r2SCAN+rVV10 gives orthorhombic Ba2BiFeS5 in Pnma, no. 62 a calculated bandgap energy of 1.3 eV. As measured, Ba2BiFeS5 (Pnma) has a band gap of 1.28 eV (orthorhombic Pnma, powder, UV-vis-NIR absorption).
r2SCAN predicts that monoclinic Sr2Zr3O8 in C2/m, no. 12 has a calculated bandgap energy of 4.4 eV.
r2SCAN gives orthorhombic Na2SeO4 in Fddd, no. 70 a calculated bandgap energy of 4.4 eV.
r2SCAN gives tetragonal SrCa2F6 in I4/mmm, no. 139 a calculated bandgap energy of 7.7 eV.
r2SCAN+U predicts that BaNdMn2O5 in P4/mmm (remark: 4f levels left out) has a calculated bandgap energy of 0.0 eV.
r2SCAN+U+rVV10 predicts that hexagonal Fr3V2Br9 in P63/mmc, no. 194 has a calculated bandgap energy of 1.1 eV.
r2SCAN+rVV10 gives trigonal InSb2Se3 in P-3m1, no. 164 a calculated bandgap energy of 0.0 eV.
r2SCAN gives ZnTiN2 in Pna21 a calculated bandgap energy of 2.7 eV.
r2SCAN+rVV10 gives triclinic BaAg2SnSe3S in P1, no. 1 a calculated bandgap energy of 0.5 eV.
r2SCAN gives tetragonal La2Ni5C3 in P4/mbm, no. 127 a calculated bandgap energy of 0.0 eV.
r2SCAN predicts that CaFe2As2 in I4/mmm has a calculated bandgap energy of 0.0 eV.
r2SCAN predicts that β-OsP4 has a calculated bandgap energy of 1.5 eV. Measurements on it find a band gap of 0.6 eV (h, triclinic, powder, 450 to 500 K, thermal gap, twice the resistivity activation energy, resistivity vs temperature).
r2SCAN gives monoclinic SmNbO4 in C2/c, no. 15 (remark: 4f levels left out) a calculated bandgap energy of 4.2 eV. In experiments on it, the band gap is 4.95 eV (monoclinic fergusonite, powder, UV-vis diffuse reflectance).
r2SCAN gives orthorhombic KNd2CuS4 in Cmcm, no. 63 (remark: 4f levels left out) a calculated bandgap energy of 1.1 eV.
r2SCAN gives orthorhombic Ag3SbS4 in Pmn21, no. 31 a calculated bandgap energy of 0.5 eV.
r2SCAN+rVV10 gives Ba3Se4I2 in C2/c a calculated bandgap energy of 1.9 eV.